Computed values

FeCoPtNi (P2/m), ε_biax = +1% in the (100) plane; PET-OMat-S (machine-learned potential); mean atomic volume 12.6 Å³/atom
ordered Si₀.₂Ge₀.₈ (R3̄m), ε_biax = +2% in the (112̄0) plane; PBEsol; mean atomic volume 22.9 Å³/atom
CdO (Pm3̄m); optPBE-vdW; mean atomic volume 12.8 Å³/atom [experimental value: CdO (Fm-3m): volume = 12.95 Å³/atom (diffraction)]
Ti₂Pd₂GaSb (Ama2), external pressure of 2.5 GPa; r2SCAN; mean atomic volume 18.2 Å³/atom
Ti₂Te₃ (R3̄), ε_biax = +1.5% in the (101̄0) plane; HSE06; mean atomic volume 25.1 Å³/atom
BaRh₂Sb₂ (I4/mmm); PBEsol; mean atomic volume 24.0 Å³/atom
BeCd₅Te₆ (P3m1), ε_biax = -2.4% in the (112̄0) plane; r2SCAN; mean atomic volume 32.5 Å³/atom
YCu2Sn2 (P4/nmm), -1% biaxial strain in the (001) plane; HSE06; mean atomic volume 20.3 Å³/atom
chalcopyrite CdSnAs2 (I-42d), -0.75% biaxial strain in the (110) plane; PET-OMat-S (machine-learned potential); mean atomic volume 29.3 Å³/atom
Mg₂HfZrN₄ (P2/m), ε_biax = -1% in the (001) plane; PBEsol; mean atomic volume 11.0 Å³/atom
Au2NiSn (P4/mmm); SevenNet-l3i5 (machine-learned potential); mean atomic volume 17.5 Å³/atom
UBi2O6 (P-3m1), +0.5% biaxial strain in the (0001) plane; PET-MAD-S 1.6+D3(BJ) (machine-learned potential); mean atomic volume 13.8 Å³/atom